Formula; Space group; System; Method; Remark; Result; experimental value
FeMn2CoAl2; I4/mmm; -; MS-PBEl; -; "density of states within about 0.4 eV of the Fermi level 0.668 states/eV per atom; spin polarisation near the Fermi level -45.62 %; largest spin moment on one atom 3.310 μB"; -
TaNbB4; Pmmm; 1 + 1 superlattice; MN15-L; -; density of states within about 0.4 eV of the Fermi level 0.316 states/eV per atom; -
MgScCo3Ni; R3m, No. 160; -; OFR2; -; "density of states within about 0.4 eV of the Fermi level 0.899 states/eV per atom; spin polarisation near the Fermi level -43.15 %; largest spin moment on one atom 1.347 μB"; -
Si3C2Sn; Cm; -; optPBE-vdW; -; density of states within about 0.4 eV of the Fermi level 0.081 states/eV per atom; -
ordered Ba0.5Sr1.5CuO2Se; I4mm, No. 107; -; r2SCAN; -; "density of states within about 0.4 eV of the Fermi level 0.293 states/eV per atom; highest zone-centre vibration of the computed cell 505.3 cm⁻¹; energy of mixing from Ba2CuO2Se and Sr2CuO2Se in the P4/mmm structure 5.944 meV/atom"; -
Hg4O2TeS; Cm; -; LDA; -; density of states within about 0.4 eV of the Fermi level 0.173 states/eV per atom; -
PtSSe; P3m1, No. 156; at p = 4 GPa; HSE06+D3(BJ); -; density of states within about 0.4 eV of the Fermi level 0.143 states/eV per atom; -
Bi-IV; Cmce, No. 64; -; HSE06; -; density of states within about 0.4 eV of the Fermi level 0.473 states/eV per atom; -
TaTi3C2; P-3m1, No. 164; -; optB88-vdW; -; density of states within about 0.4 eV of the Fermi level 0.837 states/eV per atom; -
BaCdCu2Zn; F222; -; HSE06; -; density of states within about 0.4 eV of the Fermi level 0.441 states/eV per atom; -
Al5NP3Sb; Cm, No. 8; -; vdW-DF-C09; -; density of states within about 0.4 eV of the Fermi level 0.089 states/eV per atom; -
Au5Sn; C2/m, No. 12; -; PBEsol; -; "density of states within about 0.4 eV of the Fermi level 0.328 states/eV per atom; highest zone-centre vibration of the computed cell 135.0 cm⁻¹"; -
NbMoSi4C6; Pmm2, No. 25; -; r2SCAN; -; density of states within about 0.4 eV of the Fermi level 0.274 states/eV per atom; -
Pd2Co5NiGe4; Fmm2, No. 42; -; PBEsol; -; "density of states within about 0.4 eV of the Fermi level 1.005 states/eV per atom; spin polarisation near the Fermi level -59.66 %; shear modulus (Hill average) 39.66 GPa; Young's modulus (Hill average) 111.0 GPa; largest spin moment on one atom 1.000 μB; Poisson's ratio (Hill average) 0.400"; -
PtGe2; Fm-3m, No. 225; -; PBEsol; doubtful; density of states within about 0.4 eV of the Fermi level 0.397 states/eV per atom; -
Mg2InSc3Cu6; Immm, No. 71; -; MS-PBEl; -; density of states within about 0.4 eV of the Fermi level 0.530 states/eV per atom; -
NbPtSi; Pnma, No. 62; -; PBEsol; -; "density of states within about 0.4 eV of the Fermi level 0.581 states/eV per atom; shear modulus (Hill average) 93.77 GPa; Young's modulus (Hill average) 248.4 GPa; Poisson's ratio (Hill average) 0.324; longitudinal speed of sound in a polycrystal 5.555 km/s; transverse speed of sound in a polycrystal 2.832 km/s"; -
AuAl; P4/nmm, No. 129; -; PBEsol; -; density of states within about 0.4 eV of the Fermi level 0.277 states/eV per atom; -
Hf3MoW2N6; R32; -; r2SCAN; -; "density of states within about 0.4 eV of the Fermi level 0.395 states/eV per atom; highest zone-centre vibration of the computed cell 614.4 cm⁻¹"; -
V2Pt3Pd; Pmm2, No. 25; -; OFR2; -; density of states within about 0.4 eV of the Fermi level 0.720 states/eV per atom; -
Y6BiO12; R-3, No. 148; -0.8% strain applied along the [0001] axis; r2SCAN+SOC; -; "density of states within about 0.4 eV of the Fermi level 0.574 states/eV per atom; energy relative to the unstrained cell 0.588 meV/atom; uniaxial stress, positive in tension -1.708 GPa"; -
Sr2P; R-3m, No. 166; -; r2SCAN+D3(BJ); -; density of states within about 0.4 eV of the Fermi level 0.465 states/eV per atom; -
WMoCuAl9; P312; -; PBEsol; -; density of states within about 0.4 eV of the Fermi level 0.475 states/eV per atom; -
V; Im-3m; -; rev-vdW-DF2; -; "density of states within about 0.4 eV of the Fermi level 1.679 states/eV per atom; Drude plasma energy (mean over directions) 8.307 eV; resistivity times mean free path, ρλ (mean over directions) 3.392 10⁻¹⁶ Ω m²"; plasma energy 5.16 eV (Drude fit by eye to infrared optical constants)
Y3ScAs3S; Amm2, No. 38; -; LDA; -; density of states within about 0.4 eV of the Fermi level 0.252 states/eV per atom; -
ZrCuNi3Ga; R3m; -; r2SCAN; -; "density of states within about 0.4 eV of the Fermi level 0.684 states/eV per atom; highest zone-centre vibration of the computed cell 375.4 cm⁻¹"; -
WHf3S8; P-6m2, No. 187; -; rVV10; -; "density of states within about 0.4 eV of the Fermi level 0.253 states/eV per atom; shear modulus (Hill average) 21.32 GPa; Young's modulus (Hill average) 55.61 GPa; elastic constant C11 155.6 GPa; elastic constant C12 59.93 GPa; elastic constant C13 10.13 GPa"; -
IrRhPt10; I4/mmm, No. 139; biaxially strained by +3% in the (001) plane; LDA; -; density of states within about 0.4 eV of the Fermi level 1.513 states/eV per atom; -
Ca3In6Bi2Sb; C2/m, No. 12; -; HSE06; -; "density of states within about 0.4 eV of the Fermi level 0.369 states/eV per atom; energy of mixing from CaIn2Bi and CaIn2Sb in the P4/mmm structure 0.348 meV/atom"; -
Ca2Co2AgAuGe4; C222, No. 21; -; HSE06; not the ground state; "density of states within about 0.4 eV of the Fermi level 0.284 states/eV per atom; spin polarisation near the Fermi level -3.54 %; largest spin moment on one atom 2.016 μB"; -
ordered TiMoSe2.5Te1.5; P3m1, No. 156; biaxially strained by +1% in the (0001) plane; r2SCAN+rVV10; -; "density of states within about 0.4 eV of the Fermi level 0.302 states/eV per atom; energy relative to the unstrained cell 2.157 meV/atom; mean in-plane stress, positive in tension 1.567 GPa"; -
VRuCoPt; P-1, No. 2; -; HSE06; -; density of states within about 0.4 eV of the Fermi level 0.387 states/eV per atom; -